{"compound": "LaAlGe", "space_group": "P63/mmc", "system": "Si substituting for Al, 1 in 12", "method": "hybrid DFT (HSE06)", "remark": "doubtful: it includes the strain energy of another functional's geometry", "ΔE_sub [eV]": 0.57}
{"compound": "Cs2MnZnF6", "space_group": "Fm-3m", "system": "In substituting for Zn, 1 in 4", "method": "r²SCAN+rVV10", "remark": "doubtful: the run may have ended in a false, metastable or unconverged electronic or spin state", "total magnetization of the cell [μB]": 21}
{"compound": "TiMo2NbC4", "space_group": "C2/m", "system": "(010) face, film 6.1 angstroms in thickness", "method": "r²SCAN+SOC", "remark": "doubtful: it includes the strain energy of another functional's geometry", "surface energy σ [J/m²]": 2.99}
{"compound": "Fe2Co2Ge", "space_group": "R-3m", "system": "(0001) surface, 4.1 Å film", "method": "DFT-PBEsol", "net magnetic moment μ [μB per atom]": 1.61}
{"compound": "CaZn2Al2", "system": "(100) surface slab, slab thickness of about 8 Å", "method": "hybrid DFT (HSE06)", "remark": "doubtful", "E_vac − E_F [eV]": 3.93}
{"compound": "ZrTi2NiSi4", "space_group": "Pm", "system": "neutral vacant Ni site, simulation box of 32 atoms", "method": "hybrid DFT (HSE06)", "electronic density of states near the Fermi level (within about 0.4 eV) [states/eV per atom]": 0.372}
{"compound": "SrAgZn2In", "space_group": "Imm2", "system": "(100) surface, 8.6 Å film", "method": "optB86b-vdW", "electronic density of states near the Fermi level (within about 0.2 eV) [states/eV per atom]": 0.581}
{"compound": "rock-salt magnesium selenide", "space_group": "Fm-3m", "method": "DFT-PBEsol", "a [Å]": 5.448, "calculated density [g/cm3]": 4.243, "average nearest-neighbour interatomic distance [Å]": 2.724, "average distance from Se to its 6 nearest neighbors [Å]": 2.724, "experiment": "a = 5.46 Å (rock salt, 300 K, X-ray diffraction), density = 4.2 g/cm³ (rock salt)"}
{"compound": "Ti2Cd", "space_group": "C2/m", "method": "DFT-PBEsol", "mean atomic volume [Å³ per atom]": 17.6, "experiment": "Ti2Cd (I4/mmm): volume = 18.36 Å³/atom (diffraction)"}
{"compound": "HfNb2N", "space_group": "P4/nmm", "method": "HLE17", "electronic density of states near the Fermi level (within about 0.2 eV) [states/eV per atom]": 0.877}
{"compound": "niobium(V) iodide", "space_group": "P21/c", "system": "Se-for-I substitution (site 2 of 5), substitution level 1/20", "method": "HSE06+D3(BJ)", "computed largest gap near E_F [eV]": 0.641, "computed electronic gap between occupied and empty levels [eV]": 0.000, "experiment": "undoped NbI5 (phase not stated): band gap = 1.0 eV"}
{"compound": "ThCu2P2", "space_group": "P-3m1", "system": "(11-20) face, film 7.9 angstroms in thickness", "method": "DFT-PBEsol", "IP [eV]": 3.68}